| crystal | symmetry | system | functional | remark | result | experiment |
|---|---|---|---|---|---|---|
| Mo2SnC | P-6m2 | - | DFT-PBEsol | doubtful: two programs disagree under PBEsol | e-ph resistivity at 300 K (I ∥ ab) 38.74 micro-ohm cm; phonon contribution to the c-axis resistivity at 300 K 72.87 micro-ohm cm; electron-phonon coupling parameter 1.253 | - |
| ZrAs (zirconium monoarsenide) | R3m | - | DFT-r2SCAN | doubtful | e-ph resistivity at 300 K (I ∥ ab) 45.06 micro-ohm cm; phonon contribution to the c-axis resistivity at 300 K 92.21 micro-ohm cm; electron-phonon coupling parameter 0.137; mean free path of electrons at 300 K 10.33 nm | ZrAs (P63/mmc): resistivity 393 μΩ cm (powder, 300 K, four-lead) |
| Sr5Mg | R32 | - | DFT-PBEsol | doubtful | e-ph resistivity at 300 K (I ∥ ab) 144.8 micro-ohm cm; phonon contribution to the c-axis resistivity at 300 K 71.96 micro-ohm cm; electron-phonon coupling parameter 0.353; mean free path of electrons at 300 K 4.909 nm | - |
| tetragonal germanium phosphide | - | - | DFT-r2SCAN | - | e-ph resistivity at 300 K (I ∥ ab) 4.516 micro-ohm cm; phonon contribution to the c-axis resistivity at 300 K 36.43 micro-ohm cm; electron-phonon coupling parameter 0.358; mean free path of electrons at 300 K 18.06 nm | - |
| TiW2 | I4/mmm | - | DFT-PBEsol | - | e-ph resistivity at 300 K (I ∥ ab) 9.697 micro-ohm cm; phonon contribution to the c-axis resistivity at 300 K 21.65 micro-ohm cm; electron-phonon coupling parameter 0.561; mean free path of electrons at 300 K 6.832 nm | - |
| SrCu2Ga | R-3m | - | DFT-r2SCAN | - | e-ph resistivity at 300 K (I ∥ ab) 10.13 micro-ohm cm; phonon contribution to the c-axis resistivity at 300 K 95.40 micro-ohm cm; electron-phonon coupling parameter 0.452; mean free path of electrons at 300 K 8.573 nm | - |
| C14 Be2W | P6_3/mmc | - | DFT-PBEsol | - | e-ph resistivity at 300 K (I ∥ ab) 39.27 micro-ohm cm; phonon contribution to the c-axis resistivity at 300 K 25.37 micro-ohm cm; electron-phonon coupling parameter 0.532; mean free path of electrons at 300 K 5.977 nm | electron–phonon coupling constant 0.44 (polycrystal, by McMillan's formula, McMillan formula with Tc = 1.05 K) |
| Pt3Cd2 | P-3m1 | - | DFT-r2SCAN | - | e-ph resistivity at 300 K (I ∥ ab) 7.553 micro-ohm cm; phonon contribution to the c-axis resistivity at 300 K 11.58 micro-ohm cm; electron-phonon coupling parameter 0.300; mean free path of electrons at 300 K 11.94 nm | - |
| Ca2Pt3Rh | R-3m | - | DFT-r2SCAN | - | e-ph resistivity at 300 K (I ∥ ab) 15.53 micro-ohm cm; phonon contribution to the c-axis resistivity at 300 K 14.84 micro-ohm cm; electron-phonon coupling parameter 0.212; mean free path of electrons at 300 K 12.67 nm | - |
| LaY2NO2 | P-3m1 | in the unit cell of LaSc2NO2 | DFT-r2SCAN | - | e-ph resistivity at 300 K (I ∥ ab) 10.68 micro-ohm cm; phonon contribution to the c-axis resistivity at 300 K 16.72 micro-ohm cm; electron-phonon coupling parameter 0.258; mean free path of electrons at 300 K 16.09 nm | - |
| BaMgPt2Al | I-4m2 | - | DFT-r2SCAN | - | e-ph resistivity at 300 K (I ∥ ab) 15.30 micro-ohm cm; phonon contribution to the c-axis resistivity at 300 K 19.26 micro-ohm cm; electron-phonon coupling parameter 0.324; mean free path of electrons at 300 K 9.722 nm | - |
| AlB2-type hafnium diboride | P6/mmm | - | DFT-PBEsol | doubtful: two programs disagree under PBEsol | e-ph resistivity at 300 K (I ∥ ab) 4.427 micro-ohm cm; phonon contribution to the c-axis resistivity at 300 K 5.504 micro-ohm cm; electron-phonon coupling parameter 0.122 | resistivity 11 μΩ cm, resistivity 10 μΩ cm |
| Y2GaSi2 | P4/mbm | - | DFT-r2SCAN | - | e-ph resistivity at 300 K (I ∥ ab) 32.46 micro-ohm cm; phonon contribution to the c-axis resistivity at 300 K 31.24 micro-ohm cm; electron-phonon coupling parameter 0.412; mean free path of electrons at 300 K 6.636 nm | - |
| YHfB4 | P6/mmm | - | DFT-r2SCAN | - | e-ph resistivity at 300 K (I ∥ ab) 7.432 micro-ohm cm; electron-phonon coupling parameter 0.275; mean free path of electrons at 300 K 16.73 nm | - |
| Li5Cd4 | P-3m1 | in the unit cell of Li5In4 | DFT-PBEsol | - | e-ph resistivity at 300 K (I ∥ ab) 12.16 micro-ohm cm; phonon contribution to the c-axis resistivity at 300 K 19.00 micro-ohm cm; electron-phonon coupling parameter 0.470; mean free path of electrons at 300 K 8.811 nm | - |
| HfTiAgCu | P4mm | - | DFT-r2SCAN | - | e-ph resistivity at 300 K (I ∥ ab) 17.32 micro-ohm cm; phonon contribution to the c-axis resistivity at 300 K 25.03 micro-ohm cm; electron-phonon coupling parameter 0.284; mean free path of electrons at 300 K 7.005 nm | - |
| dhcp Pd | P63/mmc | - | DFT-r2SCAN | - | e-ph resistivity at 300 K (I ∥ ab) 16.34 micro-ohm cm; phonon contribution to the c-axis resistivity at 300 K 29.17 micro-ohm cm; mean free path of electrons at 300 K 4.437 nm | Pd (Fm-3m): resistivity 10.8 μΩ cm (bulk value), resistivity 11 μΩ cm (bulk) |
| YAgAl | P-62m | in the unit cell of YCuAl | DFT-PBEsol | - | e-ph resistivity at 300 K (I ∥ ab) 38.30 micro-ohm cm; phonon contribution to the c-axis resistivity at 300 K 15.94 micro-ohm cm; electron-phonon coupling parameter 0.273; mean free path of electrons at 300 K 7.793 nm | - |
| GaBNSb | P3m1 | ε_biax = +3.6% in the (0001) plane | DFT-r2SCAN | - | e-ph resistivity at 300 K (I ∥ ab) 47.82 micro-ohm cm; phonon contribution to the c-axis resistivity at 300 K 117.4 micro-ohm cm; electron-phonon coupling parameter 0.390; mean free path of electrons at 300 K 7.937 nm | - |
| Hf4PdGa | I422 | - | DFT-r2SCAN | - | e-ph resistivity at 300 K (I ∥ ab) 169.6 micro-ohm cm; phonon contribution to the c-axis resistivity at 300 K 37.34 micro-ohm cm; electron-phonon coupling parameter 0.623; mean free path of electrons at 300 K 2.663 nm | - |
| Zr3Ti3Si2P | P-62m | - | DFT-r2SCAN | doubtful | e-ph resistivity at 300 K (I ∥ ab) 83.03 micro-ohm cm; phonon contribution to the c-axis resistivity at 300 K 17.55 micro-ohm cm; electron-phonon coupling parameter 0.165; mean free path of electrons at 300 K 9.296 nm | - |
| Ti4AuAsN2 | P-6m2 | - | DFT-r2SCAN | - | e-ph resistivity at 300 K (I ∥ ab) 28.89 micro-ohm cm; phonon contribution to the c-axis resistivity at 300 K 63.65 micro-ohm cm; electron-phonon coupling parameter 0.313; mean free path of electrons at 300 K 6.206 nm | - |
| NbNi2Ga | P4/mmm | - | DFT-r2SCAN | - | e-ph resistivity at 300 K (I ∥ ab) 12.53 micro-ohm cm; phonon contribution to the c-axis resistivity at 300 K 13.56 micro-ohm cm; electron-phonon coupling parameter 0.403; mean free path of electrons at 300 K 7.463 nm | NbNi2Ga (Fm-3m): electron–phonon coupling constant 0.5 (by McMillan's formula, McMillan formula) |
| BaLaAg2Zn2 | P-3m1 | - | DFT-r2SCAN | - | e-ph resistivity at 300 K (I ∥ ab) 25.66 micro-ohm cm; phonon contribution to the c-axis resistivity at 300 K 102.4 micro-ohm cm; electron-phonon coupling parameter 0.500; mean free path of electrons at 300 K 5.308 nm | - |
| Sc3Ga4Si2 | P-62m | - | DFT-r2SCAN | - | e-ph resistivity at 300 K (I ∥ ab) 35.43 micro-ohm cm; phonon contribution to the c-axis resistivity at 300 K 57.89 micro-ohm cm; electron-phonon coupling parameter 0.378; mean free path of electrons at 300 K 5.437 nm | - |
| CaIn2Si2 | P-3m1 | - | DFT-r2SCAN | doubtful | e-ph resistivity at 300 K (I ∥ ab) 48.49 micro-ohm cm; phonon contribution to the c-axis resistivity at 300 K 79.53 micro-ohm cm; electron-phonon coupling parameter 0.184; mean free path of electrons at 300 K 16.18 nm | - |
| Ag5AuCu2 | I4/mmm | - | DFT-PBEsol | doubtful | e-ph resistivity at 300 K (I ∥ ab) 2.882 micro-ohm cm; electron-phonon coupling parameter 0.161 | - |
| ZrWIr6 | P-6m2 | in the unit cell of TaWIr6 | DFT-r2SCAN | - | e-ph resistivity at 300 K (I ∥ ab) 10.72 micro-ohm cm; phonon contribution to the c-axis resistivity at 300 K 8.901 micro-ohm cm; electron-phonon coupling parameter 0.245; mean free path of electrons at 300 K 15.11 nm | - |
| ZrPdGe2 | P4/nmm | in the unit cell of ZrAuGe2 | DFT-PBEsol | - | e-ph resistivity at 300 K (I ∥ ab) 37.50 micro-ohm cm; phonon contribution to the c-axis resistivity at 300 K 57.74 micro-ohm cm; electron-phonon coupling parameter 0.443; mean free path of electrons at 300 K 4.802 nm | - |
| SrMgCuSi2 | I-4m2 | in the unit cell of SrMgAuSi2 | DFT-r2SCAN | - | e-ph resistivity at 300 K (I ∥ ab) 14.10 micro-ohm cm; phonon contribution to the c-axis resistivity at 300 K 16.45 micro-ohm cm; electron-phonon coupling parameter 0.230; mean free path of electrons at 300 K 15.06 nm | - |
| Ag3Cu | I4/mmm | in the unit cell of Pd3Cu | DFT-r2SCAN | - | e-ph resistivity at 300 K (I ∥ ab) 1.503 micro-ohm cm; phonon contribution to the c-axis resistivity at 300 K 1.443 micro-ohm cm; electron-phonon coupling parameter 0.113; mean free path of electrons at 300 K 54.87 nm | - |
| Mg5In | R32 | - | DFT-PBEsol | - | e-ph resistivity at 300 K (I ∥ ab) 9.227 micro-ohm cm; phonon contribution to the c-axis resistivity at 300 K 6.817 micro-ohm cm; electron-phonon coupling parameter 0.356; mean free path of electrons at 300 K 14.09 nm | - |